| crystal | symmetry | case | theory | remark | E_form [eV/atom] | experiment |
|---|---|---|---|---|---|---|
| tetragonal FeCo2Ni2 | #139 | - | DFT-PBE | - | 0.01 | - |
| Pb3Hg3S3TeSe2 | P31m | - | PET-OMAD-S (machine-learned potential) | - | -0.19 | - |
| rhombohedral Ba2SrTeO6 | #148 | - | DFT-PBEsol | - | -2.46 | - |
| orthorhombic Pd3AlPb2I2 | #44 | - | DFT (LDA) | - | -0.37 | - |
| Cs2LiGaI6 | P4/mmm | - | WC | - | -1.43 | - |
| tetragonal YLuAl2O6 | #121 | - | DFT-PBE | doubtful: it includes the strain energy of another functional's geometry | -3.20 | - |
| Li2HfCoP2 | P-4m2 | - | DFT-PBE | - | -0.71 | - |
| Ta2W2S7Se | P3m1 | - | PBE+D3(BJ) | - | -1.01 | - |
| tetragonal ordered Hf0.5Ti0.5O2 | #119 | - | DFT (LDA) | doubtful: it includes the strain energy of another functional's geometry | -3.57 | HfTiO4 (orthorhombic alpha-PbO2 type, disordered, Pbcn): formation enthalpy -2034 kJ/mol (powder, 298 K, oxide-melt solution calorimetry with tabulated oxide enthalpies) |
| tetragonal HfTaNi2 | #123 | - | DFT-PBE | doubtful: it includes the strain energy of another functional's geometry | -0.24 | - |
| cubic PtNiSi | #216 | - | SCAN | doubtful: it includes the strain energy of another functional's geometry | -0.23 | - |
| TiTaC2 | R-3m | - | DFT (r2SCAN) | doubtful: it includes the strain energy of another functional's geometry | -0.93 | - |
| tetragonal Mg2ZrSnO6 | #87 | - | DFT-PBEsol | - | -2.37 | - |
| trigonal Ga7YP8 | #156 | - | DFT-PBEsol | - | -0.43 | - |
| In2Ga2SSe3 | P3m1 | - | PBE+D3(BJ) | - | -0.52 | - |
| monoclinic MnFe2Ni3 | #10 | - | DFT (r2SCAN) | doubtful: it includes the strain energy of another functional's geometry | -0.12 | - |
| cubic Ca3ZnS4 | #221 | - | DFT (r2SCAN) | - | -1.92 | - |
| Li4InVO6 | Cm | - | DFT (LDA) | doubtful: it includes the strain energy of another functional's geometry | -2.27 | - |
| orthorhombic NbWO4 | #31 | - | DFT-PBE | - | -2.19 | - |
| Co2Si | P63/mmc | - | DFT-PBEsol | - | -0.44 | Co2Si (Pnma): formation enthalpy -27.6 kcal/mol (298 K, listed as formation energy) |
| hexagonal GaBC | #187 | - | DFT-PBE | - | 0.24 | - |
| tetragonal TeMoO6 | #99 | - | DFT (r2SCAN) | - | -1.49 | - |
| ScSbTe3 | - | sheet | DFT-PBEsol | - | -0.62 | - |
| tetragonal Sr2NiWO6 | - | - | PBE+U | - | -2.62 | - |